- TiTa₂Sb (P4₂/mmc, No. 131), on the lattice of TiV2Sb: DFT (r2SCAN) phonon resistivity ρph perpendicular to c at T = 300 K 70.61 uOhm cm, ρph(300 K) along c 48.38 uOhm cm, electron-phonon mass enhancement parameter λ 0.783, electron mean free path (EMFP) at 300 K 2.190 nm
- Sc₂AsTe (R3m, No. 160): DFT (r2SCAN) phonon resistivity ρph perpendicular to c at T = 300 K 29.95 uOhm cm, ρph(300 K) along c 176.9 uOhm cm, electron-phonon mass enhancement parameter λ 0.279, electron mean free path (EMFP) at 300 K 5.251 nm
- Sr₂PtCuAs₂ (P6̄m2, No. 187): DFT (r2SCAN) (remark: doubtful) phonon resistivity ρph perpendicular to c at T = 300 K 27.59 uOhm cm, electron mean free path (EMFP) at 300 K 6.856 nm
- RhCu (P4mm, No. 99): DFT (r2SCAN) phonon resistivity ρph perpendicular to c at T = 300 K 15.59 uOhm cm, ρph(300 K) along c 22.17 uOhm cm, electron-phonon mass enhancement parameter λ 0.357, electron mean free path (EMFP) at 300 K 5.269 nm
- V₂PdCu (P4/mmm, No. 123), on the lattice of V2NiCu: DFT (r2SCAN) phonon resistivity ρph perpendicular to c at T = 300 K 16.43 uOhm cm, ρph(300 K) along c 26.81 uOhm cm, electron-phonon mass enhancement parameter λ 0.550, electron mean free path (EMFP) at 300 K 4.074 nm
- Zr₃CN (R32, No. 155): DFT (r2SCAN) (remark: doubtful) phonon resistivity ρph perpendicular to c at T = 300 K 148.0 uOhm cm, ρph(300 K) along c 96.74 uOhm cm, electron-phonon mass enhancement parameter λ 0.972, electron mean free path (EMFP) at 300 K 1.478 nm
- CaCu2Al (P63/mmc), on the lattice of BaCu2Al: DFT-PBEsol phonon resistivity ρph perpendicular to c at T = 300 K 10.11 uOhm cm, ρph(300 K) along c 56.37 uOhm cm, electron-phonon mass enhancement parameter λ 0.542, electron mean free path (EMFP) at 300 K 8.558 nm
- TiMo₂Ru (I4/mmm, No. 139): DFT (r2SCAN) phonon resistivity ρph perpendicular to c at T = 300 K 16.73 uOhm cm, ρph(300 K) along c 31.32 uOhm cm, electron-phonon mass enhancement parameter λ 0.309, electron mean free path (EMFP) at 300 K 10.79 nm
- TiTaWRu (P4mm, No. 99): DFT (r2SCAN) phonon resistivity ρph perpendicular to c at T = 300 K 9.020 uOhm cm, ρph(300 K) along c 12.45 uOhm cm, electron-phonon mass enhancement parameter λ 0.301, electron mean free path (EMFP) at 300 K 12.22 nm
- ZnCo₃Al₂ (P4/mmm, No. 123): DFT (r2SCAN) phonon resistivity ρph perpendicular to c at T = 300 K 4.077 uOhm cm, ρph(300 K) along c 5.600 uOhm cm, electron-phonon mass enhancement parameter λ 0.066, electron mean free path (EMFP) at 300 K 35.05 nm
- NiAs-type TiAs: DFT (r2SCAN) phonon resistivity ρph perpendicular to c at T = 300 K 48.92 uOhm cm, ρph(300 K) along c 21.17 uOhm cm, electron-phonon mass enhancement parameter λ 0.337, electron mean free path (EMFP) at 300 K 4.089 nm
- Zn (R3̄m, No. 166): DFT-PBEsol phonon resistivity ρph perpendicular to c at T = 300 K 7.072 uOhm cm, ρph(300 K) along c 9.254 uOhm cm, electron-phonon mass enhancement parameter λ 0.708, electron mean free path (EMFP) at 300 K 9.977 nm; vs experimental value: Zn (P63/mmc): electron–phonon coupling constant 0.38 (by McMillan's formula, from measured Tc with mu* = 0.13); Zn (hcp, P63/mmc): resistivity 6.06 μΩ cm (single crystal, along c, 293 K); Zn (hexagonal, P63/mmc): resistivity 5.83 μΩ cm (in the basal plane)
- Ru₂Pt (P6̄2m, No. 189), on the lattice of Ru2Ni: DFT (r2SCAN) phonon resistivity ρph perpendicular to c at T = 300 K 16.79 uOhm cm, ρph(300 K) along c 13.19 uOhm cm, electron-phonon mass enhancement parameter λ 0.551, electron mean free path (EMFP) at 300 K 4.422 nm
- LuPd₂Ga₂ (I4/mmm, No. 139), on the lattice of LuPd2Si2: DFT (r2SCAN) phonon resistivity ρph perpendicular to c at T = 300 K 25.23 uOhm cm, ρph(300 K) along c 18.81 uOhm cm, electron-phonon mass enhancement parameter λ 0.572, electron mean free path (EMFP) at 300 K 5.673 nm
- YZrTe (P4/nmm, No. 129): DFT (r2SCAN) phonon resistivity ρph perpendicular to c at T = 300 K 16.36 uOhm cm, ρph(300 K) along c 51.62 uOhm cm, electron-phonon mass enhancement parameter λ 0.281, electron mean free path (EMFP) at 300 K 10.03 nm
- AlB2-type ZrB₂: DFT-PBEsol phonon resistivity ρph perpendicular to c at T = 300 K 4.495 uOhm cm, ρph(300 K) along c 5.615 uOhm cm, electron-phonon mass enhancement parameter λ 0.114, electron mean free path (EMFP) at 300 K 50.49 nm; vs experimental value: resistivity 9.2 μΩ cm (hexagonal), resistivity 9.2 μΩ cm (298 K)
- Ti₂InAlC (P4/mmm, No. 123): DFT (r2SCAN) phonon resistivity ρph perpendicular to c at T = 300 K 44.74 uOhm cm, ρph(300 K) along c 43.67 uOhm cm, electron-phonon mass enhancement parameter λ 0.554, electron mean free path (EMFP) at 300 K 3.189 nm
- BaPdZnGa (R3m, No. 160): DFT (r2SCAN) phonon resistivity ρph perpendicular to c at T = 300 K 26.67 uOhm cm, ρph(300 K) along c 175.6 uOhm cm, electron-phonon mass enhancement parameter λ 0.700, electron mean free path (EMFP) at 300 K 4.370 nm
- BaPt₂B₂C (I4/mmm, No. 139): DFT (r2SCAN) phonon resistivity ρph perpendicular to c at T = 300 K 18.51 uOhm cm, ρph(300 K) along c 20.08 uOhm cm, electron-phonon mass enhancement parameter λ 0.234, electron mean free path (EMFP) at 300 K 16.43 nm
- Mg₃Cu₂ (P3̄m1, No. 164), on the lattice of Mg3Zn2: DFT-PBEsol phonon resistivity ρph perpendicular to c at T = 300 K 9.085 uOhm cm, ρph(300 K) along c 8.271 uOhm cm, electron-phonon mass enhancement parameter λ 0.407, electron mean free path (EMFP) at 300 K 10.80 nm
- Zr₂TiC₃ (I4/mmm, No. 139): DFT-PBEsol phonon resistivity ρph perpendicular to c at T = 300 K 23.28 uOhm cm, ρph(300 K) along c 21.29 uOhm cm, electron-phonon mass enhancement parameter λ 0.203, electron mean free path (EMFP) at 300 K 16.28 nm
- TiMoIr₃Co₃ (P4̄m2, No. 115): DFT (r2SCAN) phonon resistivity ρph perpendicular to c at T = 300 K 13.13 uOhm cm, ρph(300 K) along c 20.13 uOhm cm, electron-phonon mass enhancement parameter λ 0.237, electron mean free path (EMFP) at 300 K 9.696 nm
- VW₂ (I4/mmm, No. 139): DFT-PBEsol phonon resistivity ρph perpendicular to c at T = 300 K 3.816 uOhm cm, ρph(300 K) along c 4.072 uOhm cm, electron-phonon mass enhancement parameter λ 0.186, electron mean free path (EMFP) at 300 K 23.55 nm
- RuNiSi2 (P4mm): DFT (r2SCAN) phonon resistivity ρph perpendicular to c at T = 300 K 55.36 uOhm cm, ρph(300 K) along c 39.16 uOhm cm, electron-phonon mass enhancement parameter λ 0.535, electron mean free path (EMFP) at 300 K 8.178 nm
- YPd2As2 (P-3m1): DFT (r2SCAN) phonon resistivity ρph perpendicular to c at T = 300 K 28.29 uOhm cm, ρph(300 K) along c 29.60 uOhm cm, electron-phonon mass enhancement parameter λ 0.482, electron mean free path (EMFP) at 300 K 5.626 nm
- HfZr4Ga (P4/mmm): DFT (r2SCAN) phonon resistivity ρph perpendicular to c at T = 300 K 45.63 uOhm cm, ρph(300 K) along c 112.1 uOhm cm, electron-phonon mass enhancement parameter λ 0.843, electron mean free path (EMFP) at 300 K 2.404 nm
- Y₃O (P6₃22, No. 182): DFT (r2SCAN) phonon resistivity ρph perpendicular to c at T = 300 K 175.4 uOhm cm, ρph(300 K) along c 52.23 uOhm cm, electron-phonon mass enhancement parameter λ 0.672, electron mean free path (EMFP) at 300 K 1.685 nm
- Ti₄AuAsO₂ (P6̄m2, No. 187): DFT (r2SCAN) phonon resistivity ρph perpendicular to c at T = 300 K 102.1 uOhm cm, ρph(300 K) along c 200.1 uOhm cm, electron-phonon mass enhancement parameter λ 0.820, electron mean free path (EMFP) at 300 K 2.406 nm
- BaPdSi₃ (I4mm, No. 107): DFT-PBEsol phonon resistivity ρph perpendicular to c at T = 300 K 17.35 uOhm cm, ρph(300 K) along c 36.52 uOhm cm, electron-phonon mass enhancement parameter λ 0.468, electron mean free path (EMFP) at 300 K 7.767 nm
- ordered Ti₀.₅Hf₀.₅CuGe₂ (P4mm, No. 99): DFT (r2SCAN) phonon resistivity ρph perpendicular to c at T = 300 K 24.19 uOhm cm, ρph(300 K) along c 43.54 uOhm cm, electron-phonon mass enhancement parameter λ 0.466, electron mean free path (EMFP) at 300 K 5.617 nm
- NbAs (P6̄m2, No. 187): DFT-PBEsol (remark: doubtful) phonon resistivity ρph perpendicular to c at T = 300 K 34.54 uOhm cm, ρph(300 K) along c 12.76 uOhm cm, electron-phonon mass enhancement parameter λ 0.075, electron mean free path (EMFP) at 300 K 25.01 nm; vs experimental value: NbAs (I41md): resistivity 35 μΩ cm (single crystal, 300 K, electrical transport), resistivity 281 μΩ cm (polycrystal, 300 K, four-probe)
- Sc3Si2 (P4/mbm): DFT-PBEsol phonon resistivity ρph perpendicular to c at T = 300 K 46.20 uOhm cm, ρph(300 K) along c 127.7 uOhm cm, electron-phonon mass enhancement parameter λ 0.384, electron mean free path (EMFP) at 300 K 2.980 nm